Computed values

Task: estimate the PBEsol ΔSCF, scaled to measurement result for YMgPO2N2 in Pnma.
Answer: estimated lowest 4f→5d absorption energy of Ce³⁺ 2.92 eV

Q: What does PBEsol ΔSCF, scaled to measurement give for Y2(SO4)3 in R-3c?
A: The estimated lowest 4f→5d absorption energy of Ce³⁺ is 4.19 eV.

Task: estimate the r²SCAN+U ΔSCF, scaled to measurement result for Sr2Ca3Si2N6 in No. 15.
Answer: estimated lowest 4f→5d absorption energy of Ce³⁺ 1.76 eV

Q: What does r²SCAN+U ΔSCF, scaled to measurement give for strontium germanate in No. 2?
A: The estimated lowest 4f→5d absorption energy of Ce³⁺ is 3.62 eV.

Task: estimate the r²SCAN+U ΔSCF, scaled to measurement result for La12OCl34 in No. 6.
Answer: estimated lowest 4f→5d absorption energy of Ce³⁺ 3.52 eV

Task: estimate the PBEsol ΔSCF, scaled to measurement result for Gd3O(CO3)3(OH) in No. 159.
Answer: estimated lowest 4f→5d absorption energy of Ce³⁺ 3.57 eV

Task: estimate the r²SCAN+U ΔSCF, scaled to measurement result for Gd8Lu4Al17Si3O45N3 in No. 1.
Answer: estimated lowest 4f→5d absorption energy of Ce³⁺ 1.90 eV

Task: estimate the r²SCAN+U ΔSCF, scaled to measurement result for LiSrAlN2 in No. 14.
Answer: estimated lowest 4f→5d absorption energy of Ce³⁺ 2.04 eV

Task: estimate the PBEsol ΔSCF, scaled to measurement result for BaCaSiO4 in No. 62 (remark: in a strongly distorted host).
Answer: estimated lowest 4f→5d absorption energy of Ce³⁺ 3.35 eV

Q: What does r²SCAN+U ΔSCF, scaled to measurement give for Rb2CaHfO4 in No. 13?
A: The estimated lowest 4f→5d absorption energy of Ce³⁺ is 2.25 eV.

Task: estimate the r²SCAN+U ΔSCF, scaled to measurement result for LiSrCaMg2ScN4 in No. 11.
Answer: estimated lowest 4f→5d absorption energy of Ce³⁺ 1.66 eV

Task: estimate the r²SCAN+U ΔSCF, scaled to measurement result for Gd3TiO5N in No. 36.
Answer: estimated lowest 4f→5d absorption energy of Ce³⁺ 2.45 eV

Task: estimate the PBEsol ΔSCF, scaled to measurement result for NaAcN2H2 in No. 8.
Answer: estimated lowest 4f→5d absorption energy of Ce³⁺ 2.55 eV

Task: estimate the PBEsol ΔSCF, scaled to measurement result for Sr2Si5N8 in Pmn21.
Answer: estimated lowest 4f→5d absorption energy of Ce³⁺ 2.89 eV

Q: What does r²SCAN+U ΔSCF, scaled to measurement give for yttrium aluminum monoclinic in No. 14?
A: The estimated lowest 4f→5d absorption energy of Ce³⁺ is 3.15 eV.

Task: estimate the r²SCAN+U ΔSCF, scaled to measurement result for rock-salt CaO in Fm-3m.
Answer: estimated lowest 4f→5d absorption energy of Ce³⁺ 2.44 eV

Task: estimate the PBEsol ΔSCF, scaled to measurement result for Cs2CaAt2I2 in No. 139.
Answer: estimated lowest 4f→5d absorption energy of Ce³⁺ 3.23 eV

Task: estimate the r²SCAN+U ΔSCF, scaled to measurement result for LiGd2SiB3O10 in No. 4.
Answer: estimated lowest 4f→5d absorption energy of Ce³⁺ 3.42 eV

Q: What does r²SCAN+U ΔSCF, scaled to measurement give for Cs2NaYBr6 in No. 87?
A: The estimated lowest 4f→5d absorption energy of Ce³⁺ is 3.47 eV.

Task: estimate the PBEsol ΔSCF, scaled to measurement result for LiBaAl3N4 in No. 2.
Answer: estimated lowest 4f→5d absorption energy of Ce³⁺ 2.46 eV